MACE-MPA-0 (machine-learned potential) run on magnesium sulphide (MgS) (P6_3mc, #186) finished: mean atomic volume = 23.2 Å³ per atom [measured: MgS (Fm-3m): volume 17.61 Å³/atom (diffraction)]
HSE06@PBE run on ordered Ca0.25Ba0.75O2 (R-3, #148) finished: theoretical bandgap energy = 4.60 eV
DFT (PBEsol) run on cubic perovskite YPd3B finished: volumetric mass density = 9.008 g cm⁻³, mean NN distance = 2.306 Å, lattice constant a = 4.259 Å, Pd-site bond length averaged over the 2 nearest neighbours = 2.129 Å
GW (G0W0@PBEsol) run on YGaN2 (P3m1, #156) finished: theoretical minimum direct band gap = 1.960 eV
rev-vdW-DF2 run on Sn4C3Ge (R3m, #160) finished: mean atomic volume = 19.0 Å³ per atom
DFT (PBEsol) run on Ga4N3P (P3m1, #156) finished: E_form = -0.35 eV atom⁻¹
DFT (PBE) run on MoIrAgCu (P3m1) finished: density of electronic states g(E) within roughly 0.2 eV on either side of the Fermi level = 0.488 states/eV per atom, Fermi velocity averaged over the Fermi surface = 5.683 10⁵ m/s, direction-averaged ωp = 5.791 eV, bare in-plane plasma frequency ωp,ab = 6.349 eV, ⟨ρλ⟩ (orientational average) = 10.23 10⁻¹⁶ Ω m², resistivity–mean free path product in the basal plane = 8.554 10⁻¹⁶ Ω m²
GW (G0W0@PBE) run on ordered Sn0.25Si0.75C (P-43m, #215), +0.8% uniaxial deformation along [111] finished: theoretical minimum direct band gap = 2.455 eV